Calculated properties

GGA-PBE run on cubic YVO₃ (Pm3̄m) (remark: not the ground state) finished: bulk modulus B0 = 136 GPa
LDA run on rhombohedral CuGaCr₂Se₆ (R3), ε_[0001] = +0.5%, uniaxial finished: calculated VBM–CBM gap = 0.00 eV
PET-MAD-S 1.6 (machine-learned potential) run on rhombohedral Sr₃Bi₂O₈ (R3̄m) (remark: without LO-TO splitting) finished: highest phonon wavenumber at q = 0 (without LO–TO splitting) = 720 cm-1
revPBE run on orthorhombic NbRu₃O₈ (Cmmm), ε_[100] = -1.5%, uniaxial finished: near-Fermi-level density of states (DOS, window half-width ≈ 0.4 eV) = 0.605 states/eV per atom, ΔE vs. the undeformed cell = 1.577 meV per atom, uniaxial normal stress (compression negative) = -3.402 GPa
LAK run on orthorhombic VNI (Cmmm), under an applied pressure of 6 GPa finished: near-Fermi-level density of states (DOS, window half-width ≈ 0.2 eV) = 0.335 states/eV per atom, spin polarization P close to the Fermi level = 55.17 %, maximum local spin moment = 1.355 μB
LDA run on cubic gallium mononitride, under biaxial strain of -1.2% in the (001) plane finished: atomic volume = 11.0 Å³/atom; vs measured: unstrained GaN (P63mc): volume = 11.52 Å³/atom (diffraction)
r²SCAN+rVV10 run on trigonal Ni₂Al (P3̄m1) finished: atomic volume = 11.1 Å³/atom
GGA-PBE run on ZnSnO2, sheet (remark: doubtful) finished: CBM depth below vacuum = 3.06 eV
GFN1-xTB (tight binding) run on B8 aluminum monophosphide, at 2 GPa, starting from the NiAs-type structure finished: atomic volume = 17.2 Å³/atom
PET-OMat-S (machine-learned potential) run on rhombohedral MnCoTi₂O₆ (R3) (remark: not the ground state) finished: single-crystal elastic constant C44 = 54.87 GPa, Poisson's ratio (Voigt–Reuss–Hill average) = 0.321, longitudinal acoustic velocity (polycrystalline average) = 7.291 km s⁻¹, transverse sound velocity vt of the polycrystalline aggregate = 3.747 km s⁻¹, elastic Debye temperature θD = 563.6 K
MACE-MPA-0 (machine-learned potential) run on monoclinic Al₃P₂As (Cm) finished: G_VRH = 39.38 GPa, polycrystalline Young's modulus (Hill) = 103.0 GPa, Poisson's ratio (Voigt–Reuss–Hill average) = 0.307, hardness (Vickers, empirical estimate) = 5.947 GPa, longitudinal acoustic velocity (polycrystalline average) = 7.126 km s⁻¹, transverse sound velocity vt of the polycrystalline aggregate = 3.760 km s⁻¹
GGA-PBEsol run on tetragonal EuPb₃ (P4/mmm), [110], [001] shear strain component = +3.6% finished: calculated VBM–CBM gap = 0.00 eV
GGA-PBE run on trigonal Al₆P₂NAs₃ (P31m) finished: atomic volume = 19.8 Å³/atom
PET-OMAD-S+D3(BJ) (machine-learned potential) run on cubic ordered Cd₀.₇₅Zn₀.₂₅S (P4̄3m) finished: atomic volume = 22.6 Å³/atom
PBE0 run on MgZn3S2Te2 (P3m1) finished: calculated Eg (direct) = 2.108 eV
LDA run on cubic PbSn (Pm3̄m) finished: formation energy per atom = 0.05 eV atom⁻¹
SevenNet-l3i5 (machine-learned potential) run on trigonal ZrTaNb₂N₄ (P3m1), under biaxial strain of +2.4% in the (0001) plane finished: atomic volume = 11.4 Å³/atom
GGA-PBEsol run on TaTiW2 (Pmmm) finished: near-Fermi-level density of states (DOS, window half-width ≈ 0.2 eV) = 1.218 states/eV per atom, avg. Fermi velocity vF = 4.526 10⁵ m/s, G_VRH = 70.48 GPa, polycrystalline Young's modulus (Hill) = 192.8 GPa, Poisson's ratio (Voigt–Reuss–Hill average) = 0.368, longitudinal acoustic velocity (polycrystalline average) = 4.684 km s⁻¹
PET-OMAD-S (machine-learned potential) run on LuSiGeNbO8 (I-4m2), at 8 GPa finished: atomic volume = 10.9 Å³/atom
r²SCAN run on monoclinic LaTaO₄ (lanthanum orthotantalate) (P2/c), fixed YTaO₄ cell finished: average nearest-neighbor distance ⟨dNN⟩ = 1.966 angstrom, mean distance between the lanthanum site and the 8 closest atoms = 2.397 angstrom
SevenNet-0 (machine-learned potential) run on Ti4VCrC4 (C2/m), -3.6% biaxial strain in the (001) plane finished: ΔE vs. the undeformed cell = 35.33 meV per atom, average in-plane stress (tensile positive) = -13.83 GPa
HSE06@PBE run on monoclinic ordered Si₀.₅Ge₂.₅N₄ (Pm), under biaxial strain of +0.75% in the (010) plane finished: calculated VBM–CBM gap = 3.85 eV
GGA-PBEsol run on chalcopyrite zinc silicon diarsenide (I4̄2d) finished: atomic volume = 21.3 Å³/atom
MACE-MPA-0 (machine-learned potential) run on tetragonal ordered AgTa₀.₅Nb₀.₅O₃ (P4/m) finished: wavenumber of the lowest-lying optical phonon at the Brillouin zone centre (negative if imaginary) = -159.6 cm-1